With r2SCAN, we obtain for Ca3Mg2Cu2Sb4 (space group P-3m1) a net magnetization of 0.00 μB/atom. Calculations on PbSn2PoTe2 (space group I4/mmm) (start: HSE06, carriers: electrons) with G0W0@HSE06 yield a minimum eigenvalue of the G0W0 electron effective mass tensor of 0.17 m₀, an electron effective mass m* from one-shot GW along the axis of largest mass of 0.17 m₀, an assured G0W0 electron DOS effective mass of 1.32 m₀, a N_v*K* (electrons, G_0W_0) of 21.1 and an assured Fermi surface complexity factor for electrons from G0W0 of 21.1. Calculations on Tl2Ni2O7 (space group Fd-3m) (temperature: 300) with Boltzmann equation in PET-MAD, on a structure that the potential relaxed and DFT didn't yield an isotropic average of the lattice thermal conductivity κ_l at room temperature from MLP-based BTE calculations of 8.28 W/(m K), a largest principal value of the lattice thermal conductivity tensor at room temperature (machine learning interatomic potential, phonon BTE) of 8.28 W/(m K), a lowest directional lattice thermal conductivity at room temperature from the Boltzmann transport equation with a machine-learning interatomic potential of 8.28 W/(m K), a ratio of largest to smallest principal lattice thermal conductivity at room temperature from the phonon Boltzmann equation with a machine-learnt potential of 1.00, a MLIP-BTE average κ_lat at room temperature with no isotope scattering of 8.36 W/(m K) and a mean relative phonon linewidth at room temperature (BTE, machine-learning potential) of 1.34 %. Calculations on YBeGe2 (space group Cmcm) with r2SCAN+rVV10 yield a volume per atom of 17.6 Å3/atom. With r2SCAN, we obtain for Ti3BeB5 (space group R32) a mass per unit volume of 4.30 g/cm3, an energy above the convex hull of competing phases of 24 meV/atom, a cohesion energy of 6.37 eV per atom and a D(E_F) of 0.22 per eV per atom. Calculations on orthorhombic ZnSiN2 (space group Pna21) with r2SCAN yield a mass per unit volume of 4.91 g/cm3, an energy above the convex hull of competing phases of -206 meV/atom and a cohesion energy of 4.90 eV per atom. Calculations on PbSnS2 (space group P21/c) (temperature: 300) with r2SCAN+rVV10 yield a κ_L along c at room temperature (r2SCAN-BTE) of 0.90 W/(m K). As measured, PbSnS2 (alloy, Pnma) has a thermal conductivity of 0.4 W/(m K) (95% dense, 295 K, laser flash). With r2SCAN, we obtain for the (111) facet of Ge3SiO8 (space group P21/c) an ionization energy of 8.26 eV.